We ran HSE06+D3 on C4H6N4O3S2 (P-1) (at a pressure of 1 GPa) and found that its unit-cell parameter a is 5.182 Å, its length of lattice vector b is 8.755 Å, its lattice parameter c is 9.112 Å, its calculated density is 1.918 g cm⁻³, its average nearest-neighbour interatomic distance is 1.219 Å and its shortest bond length from H to its first coordination sphere is 1.020 Å. In experiments on C4H6N4O3S2 (P-1), a = 5.318, b = 9.065, c = 9.43 Å (single crystal, single-crystal X-ray diffraction, on the paper's own axes).
When ZrGa2F8 (C2/m) is calculated with r2SCAN, the reciprocal of the direction-averaged inverse hole effective mass is 1.797 m0.
When SbBSe (R-3m) (+4.5% biaxial strain in the (0001) plane) is calculated with r2SCAN, the mean density of states in a window of roughly ±0.2 eV centred on E_F is 0.149 states/eV per atom.
We ran r²SCAN-L on ScAgV2O7 (C2) and found that its ΔE_f is -2.53 eV atom⁻¹.
When CrN (I4/mmm) is calculated with PBEsol, the mean density of states in a window of roughly ±0.4 eV centred on E_F is 0.797 states/eV per atom, the Hill-averaged shear modulus G_H is 143.2 GPa, the E_VRH is 365.3 GPa, the largest single-site spin moment (m_max) is 2.132 μ_B, the polycrystalline Poisson's ratio ν (Hill average) is 0.276 and the longitudinal sound speed in the polycrystalline material is 8.439 km/s. As measured, CrN (Fm-3m) has a Young's modulus of 400 GPa (298 K) and a Poisson's ratio of 0.22 (film). As measured, CrN (NaCl type) has an ordered moment of 2.4 μB (for Cr, low temperature, neutron diffraction).
When Sr2Au6Ge (Fm-3m) is calculated with MS1, the ΔE_f is -0.53 eV atom⁻¹.
We ran rVV10 on TiZrVTe6 (Cm) (ε_biax = +1.6% in the (001) plane, all other strains zero) and found that its magnetization M is 0.18 μB/atom.
When ScBiSb2S3Te3 (Pm) is calculated with r²SCAN+D3(BJ) (remark: doubtful), the onset energy of strong light absorption (abs. coeff. 10/μm) is 1.524 eV.
When Ti2CoCu (P4/mmm) is calculated with MACE-MPA-0 (machine-learned potential) (remark: without LO-TO splitting), the ω_max(Γ) is 254 cm^-1.
When Pb7S5Se2 (C2/m) (ε_biax = +1.5% in the (001) plane) is calculated with PET-MAD-S 1.6 (machine-learned potential), the ΔE vs. the undeformed cell is 3.033 meV/atom and the mean in-plane stress σ_∥ (positive = tensile) is 1.168 GPa.
When ordered Cd0.4Hg0.6S (R3m) (uniaxial strain ∥ [1-100]: -2.4%) is calculated with HSE06, the mean transverse normal strain is 0.863 %.
When Li4FeP2 (Immm) is calculated with HSE06, the mean density of states in a window of roughly ±0.2 eV centred on E_F is 0.201 states/eV per atom, the electron spin polarization in an energy window around E_F is 8.42 % and the largest single-site spin moment (m_max) is 3.026 μ_B.
We ran rev-vdW-DF2+SOC on chromium sulfide chloride (P3m1) (at a pressure of 4 GPa) and found that its magnetization M is 1.00 μB/atom.
We ran r2SCAN on Pd6Ag2B (Fm-3m) and found that its mean density of states in a window of roughly ±0.2 eV centred on E_F is 0.369 states/eV per atom.
We ran r²SCAN+D3(BJ) on Sn2N2BrI (Pmm2) and found that its calculated minimum direct band gap is 1.451 eV.
We ran HSE06 on W2TiMoS8 (P3m1) (remark: doubtful: so small a gap may close between the k-points) and found that its calculated E_gap is 0.08 eV.
We ran PBEsol on CoPt (P-3m1) (ε_biax = +1% in the (0001) plane) and found that its out-of-plane strain ε_⊥ for the (0001) orientation is -0.774 %.
When Cs3FeSe4 (I4/mmm) is calculated with HSE06 (remark: not the ground state), the magnetization M is 0.62 μB/atom.
We ran r²SCAN+rVV10 on CsMnOSe (P4/nmm) (keeping the TlMnOSe lattice) and found that its calculated E_gap is 0.00 eV.
We ran PBEsol on La2Ir3PdSi4 (P-4m2) and found that its ΔE_f is -1.02 eV atom⁻¹.
We ran PBE0@PBE on NaSrHfNbO6 (F-43m) (ε_biax = +3% in the (001) plane) and found that its calculated E_gap is 4.93 eV.
When Rh3Zn2In (P4/mmm) is calculated with SevenNet-0 (machine-learned potential) (remark: without LO-TO splitting), the ω_max(Γ) is 193 cm^-1.
When Sr3Fe2O4Cl2 (I4/mmm) is calculated with PBEsol+SOC, the mean density of states in a window of roughly ±0.4 eV centred on E_F is 0.402 states/eV per atom, the largest single-site spin moment (m_max) is 3.072 μ_B and the largest single-atom μ_orb (magnitude) is 0.045 μ_B. Experiment gives it an ordered moment of 2.82 μB (for Fe).
When MgCd4S3Se2 (C2/m) is calculated with PBEsol, the ΔE_f is -0.67 eV atom⁻¹.